Within PBE, Pb3I5Cl in #2 is found to have an energy of formation of -0.74 eV/atom.

Within PBE, AuIrF8 in P21 is found to have an energy of formation of -1.31 eV/atom.

Within r2SCAN, BeClF in #82 is found to have an energy of formation of -2.55 eV/atom.

Rb2Hg3Se4 in #72 was studied in PBE, where its energy of formation equals -0.60 eV/atom.

Within r2SCAN, sodium calcium orthosilicate in #7 is found to have an energy of formation of -2.70 eV/atom.

Within r2SCAN+U, CaMnCl4 in I41/a is found to have an energy of formation of -2.14 eV/atom.

As measured, LiFeO2 (alloy, Fm-3m) has a formation enthalpy of -750.7 kJ/mol (solution calorimetry). Within r2SCAN, lithium iron(III) oxide in #66 is found to have an energy of formation of -1.89 eV/atom.

In the lab, LiReO4 (phase not stated) shows a formation enthalpy of -1060.4 kJ/mol (298.15 K). lithium perrhenate in #63 was studied in r2SCAN+rVV10, where its energy of formation equals -1.99 eV/atom.